forsterite (magnesium orthosilicate) [#62]
functional: rVV10
lattice constant a: 10.283 Å
lattice constant b: 6.034 Å
lattice constant c: 4.805 Å
experiment: a = 10.198, b = 5.979, c = 4.749 Å (diffraction, on the paper's own axes)

Rb3Sb2Br9 [#164]
functional: HSE06
lattice constant a: 7.979 Å
lattice constant c: 9.757 Å
experiment: a = 7.939, c = 9.718 Å (diffraction)

orthorhombic platinum monogermanide
functional: vdW-DF-cx
lattice constant a: 5.760 Å
lattice constant b: 3.711 Å
lattice constant c: 6.094 Å
experiment: a = 5.75, b = 3.72, c = 6.11 Å (powder, X-ray diffraction, on the paper's own axes)

ZrSe3 [P21/m]
functional: r2SCAN-L
lattice constant a: 5.494 Å
lattice constant b: 3.776 Å
lattice constant c: 9.729 Å
cell angle β: 97.80 degrees
experiment: a = 5.415, b = 3.753 Å (monoclinic quasi-1D ZrSe3, 300 K, powder XRD, on the paper's own axes)

cubic spinel germanium nitride
functional: MS2
lattice constant a: 8.194 Å
experiment: a = 8.213 Å (γ, spinel)

HfRh3 [#221]
functional: HSE06
lattice constant a: 3.904 Å
experiment: a = 3.916 Å (Cu3Au type)

BaLa2In2Se7 [#55]
functional: HSEsol
lattice constant a: 12.033 Å
lattice constant b: 12.850 Å
lattice constant c: 4.174 Å

rhombohedral chromium tribromide
functional: vdW-DF-cx
lattice constant a: 6.299 Å
lattice constant c: 18.304 Å
experiment: a = 6.29, c = 18.3 Å (DO5)

orthorhombic chromium monoboride
functional: B3LYP
lattice constant a: 2.931 Å
lattice constant b: 7.909 Å
lattice constant c: 2.943 Å
experiment: a = 2.96, b = 7.81, c = 2.94 Å (diffraction, on the paper's own axes)

sursassite Mn2Al3Si3O11(OH)3
functional: r2SCAN+rVV10
lattice constant a: 8.611 Å
lattice constant b: 5.732 Å
lattice constant c: 9.651 Å
cell angle β: 109.06 degrees

M-fergusonite samarium niobate
functional: PBE+D3
lattice constant a: 7.211 Å
lattice constant b: 11.217 Å
lattice constant c: 5.157 Å
cell angle β: 131.71 degrees
experiment: b = 11.18 Å (powder XRD, on the paper's own axes)

YNiC2 [#38]
functional: BLYP
lattice constant a: 3.682 Å
lattice constant b: 4.550 Å
lattice constant c: 6.100 Å
experiment: a = 3.573, b = 4.508, c = 6.035 Å (orthorhombic CeNiC2-type, Amm2 setting, powder XRD, on the paper's own axes)

tetragonal pentamolybdenum trisilicide
functional: BLYP
lattice constant a: 9.803 Å
lattice constant c: 4.999 Å
experiment: a = 9.62, c = 4.9 Å (W5Si3 type)

CsAg5Te3 [#136]
functional: vdW-DF3-opt2
lattice constant a: 14.594 Å
lattice constant c: 4.548 Å
experiment: a = 14.672, c = 4.601 Å (diffraction)

ErPt2 [Fd-3m]
functional: HSE06+D3
lattice constant a: 7.483 Å
experiment: a = 7.575 Å (diffraction)

SnGeS3 [#14]
functional: vdW-DF3-opt2
lattice constant a: 7.208 Å
lattice constant b: 10.070 Å
lattice constant c: 6.890 Å
cell angle β: 105.08 degrees
experiment: b = 10.22, c = 6.873 Å (on the paper's own axes)